Simulation summary

We ran mBEEF on a (010)-oriented NbCoP surface [Pnma] (5.4 Å film) and found that its work function is 4.5 eV.
We ran HSE06 on a (101)-oriented Y2ScCu3 surface [P4/mmm] (12.7 Å film) and found that its density of states N(E) averaged over approximately E_F ± 0.2 eV is 0.506 states/eV per atom.
When a (111)-oriented fluorite-type AuGa2 surface (7.0 Å film) is calculated with LDA, the calculated energy gap is 0.0 eV. Measurements on bulk AuGa2 (CaF2 type, Fm-3m) find a band gap of 0 eV (a metal, no gap).
We ran GGA-PBEsol on a (110)-oriented RhNiCuGa surface [F-43m] (6.1 Å film) and found that its work function is 5.0 eV.
When a neutral La interstitial (La(i)) in La3Ru2Zn9 [C2/m] (28-atom cell) is calculated with GGA-PBEsol, the density of states N(E) averaged over approximately E_F ± 0.4 eV is 0.638 states/eV per atom.
When a (100)-oriented CdZn2S3 surface [Imm2] (7.7 Å film) is calculated with HSE06, the calculated lowest direct band-gap energy E_dir is 3.188 eV.
We ran r²SCAN on Ti substituting for Al in Pt3Al [I4/mcm] (1 in 8) and found that its ΔE_sub is -0.9 eV.
When the (110) surface of HfRhNiSn [F-43m] (4.5 Å film) is calculated with HSE06, the calculated energy gap is 0.0 eV.
We ran GGA-PBEsol on Sr3Zn2Sn4 [C2/m] and found that its compression modulus is 44 GPa.
We ran N12-SX on a neutral Se-site vacancy (VSe) (site 3 of 3) in CsAgPSe3 [P2_1/c] (24-atom cell) and found that its calculated largest gap near E_F is 2.744 eV and its calculated energy of the lowest unoccupied state relative to the highest occupied state is 2.744 eV. Experimentally, undoped CsAgPSe3 (P21/c) has a band gap of 2.55 eV (powder, 295 K, diffuse reflectance).
We ran r2SCAN+SOC on a neutral Bi-site vacancy (VBi) (next to 3 Al and 1 Ga) in ordered Ga0.5Al0.5Bi [R3m] (28-atom cell) and found that its density of states N(E) averaged over approximately E_F ± 0.4 eV is 0.299 states/eV per atom.
When a (010)-oriented PbSnSTe surface [Cm] (4.3 Å film) is calculated with HSE06, the average distance from each atom to its closest neighbor is 2.717 Å, the film thickness measured between the outermost atomic centers is 2.394 Å and the minimum interatomic distance is 2.561 Å.